Calculated properties

SevenNet-0 (machine-learned potential) predicts that Sn2FeTaO6 [P4/mmm] (remark: not the ground state; without LO-TO splitting) has a highest Γ-point phonon frequency of 653 1/cm.
PBE+D3(BJ) predicts that TaSn2S5Se [P3m1] has a DOS within ~0.2 eV of E_F of 0.242 states/eV per atom.
PBE predicts that Sr3CdIrO6 [R-3c] (+1.6% biaxial strain in the (0001) plane) has a maximum local spin moment of 0.550 μB.
MACE-MPA-0+D3(BJ) (machine-learned potential) predicts that TiSiO4 [F-43m] (at 6 GPa) has a V/N of 19.7 A^3/atom.
Experiment gives TiCu (amorphous) at ambient pressure a density of 6.25 g/cm³. PBEsol gives TiCu [P-6m2] (at 7.5 GPa) a cell length a of 2.594 Å, a lattice parameter c of 4.471 Å, a ρ_calc of 7.104 g/cc, a ⟨d_NN⟩ of 2.594 Å, a shortest Cu–neighbor distance in the first coordination shell of 2.594 Å and a first-shell Cu bond distance (max.) of 2.691 Å.
PET-OMat-S (machine-learned potential) predicts that GeSi4C5 [P3m1] has a V/N of 10.8 A^3/atom.
r²SCAN gives CoAu2InSb [P3m1] (remark: doubtful: it includes the strain energy of another functional's geometry) an enthalpy of formation of 0.13 eV atom⁻¹.
GFN1-xTB (tight binding) predicts that an atomically thin sheet of WMoSe4 (-2% biaxial strain in its plane) has an electron effective mass m* of 0.71 m₀.
SevenNet-l3i5 (machine-learned potential) predicts that In4AlSb5 [R3m] (remark: without LO-TO splitting) has a highest Γ-point phonon frequency of 255 1/cm.
PBEsol predicts that Cs2CoO2 [I4/mmm] has a ρ_calc of 4.646 g/cc, a ⟨d_NN⟩ of 2.247 Å, a cell length a of 4.300 Å, a lattice parameter c of 13.79 Å and an average distance from the Co site to its 2 nearest neighbors of 1.705 Å.
PBE predicts that NaLaZr2O6 [Pmma] (+1.2% biaxial strain in the (010) plane) has a total energy per atom referenced to zero strain of 3.549 meV per atom and a ⟨σ_∥⟩ (tension positive) of 3.491 GPa.
Experimentally, unstrained BaTiO3 (P4mm) has a refractive index of 2.365 (at 546 nm) and a size of the birefringence of 0.07 (single crystal). Experimentally, unstrained BaTiO3 (tetragonal perovskite, P4mm) has an electronic permittivity of 5.3 (single crystal, ellipsometry). PBE predicts that rhombohedral BaTiO3 [R3m] (-1% uniaxial strain along [0001]) has a lowest ω_opt(Γ) (< 0 if imaginary) of 157.5 1/cm, an average high-frequency dielectric constant of 5.603, a n_avg (long-wavelength limit, mean over directions) of 2.367 and a refractive index difference n_e − n_o of -0.143.
PBEsol predicts that Mn5FeSn2 [Amm2] (at 15 GPa) (remark: doubtful) has a DOS within ~0.2 eV of E_F of 0.751 states/eV per atom and a spin polarization near the Fermi level of 31.70 %.
PET-MAD-S 1.6 (machine-learned potential) gives Ga2AlSb3 [P3m1] a Voigt–Reuss–Hill shear modulus of 27.42 GPa, a Young's modulus E in the Hill approximation of 69.47 GPa, an elastic constant C11 of 91.77 GPa, an elastic constant C12 of 31.10 GPa, an elastic constant C13 of 25.61 GPa and an elastic constant C33 of 98.25 GPa.
SCAN predicts that Sn2C3 [R3m] has a DOS within ~0.2 eV of E_F of 0.143 states/eV per atom.
PBEsol gives Cd2HfO4 [Pbam] (remark: doubtful: it includes the strain energy of another functional's geometry) an enthalpy of formation of -2.13 eV atom⁻¹.
r²SCAN predicts that KTaS3 [R3m] (at 6 GPa) has a (V − V_0)/V_0 of -7.834 %.
In the lab, LaCoO3 (phase not stated) shows a saturation moment per atom of 0.12 μB (10 K, tensile-strained epitaxial film on LSAT(110), magnetization curve). PBEsol gives cubic LaCoO3 [Pm-3m] (remark: doubtful) a net magnetic moment μ of 0.29 μ_B/atom.
Measurements on TiO (C2/m) find a volume of 10.80 Å³/atom (diffraction). GFN1-xTB (tight binding) gives alpha-TiO [C2/m] (remark: doubtful: it relaxed to a cell whose proportions differ from the given one's by over 8%) a V/N of 10.8 A^3/atom.
PBEsol predicts that an atomically thin sheet of BiInSe3 has a cell length a of 4.030 Å, a ⟨d_NN⟩ of 2.781 Å and a thickness d from the bottommost to the topmost atom of 6.645 Å.
PBE0@PBE gives an atomically thin sheet of BiSbSe3 (remark: doubtful) a conduction band minimum below the vacuum level of 4.62 eV.
PBE gives Ag2CuSn [Pmn2_1] (at 4 GPa) a DOS within ~0.2 eV of E_F of 0.257 states/eV per atom.
GLLB-SC predicts that MoSSe [P-6m2] (-2% biaxial strain in the (0001) plane) has a calculated direct gap E_g,dir of 1.509 eV.
WC gives InBN2 [R3m] a V/N of 10.4 A^3/atom.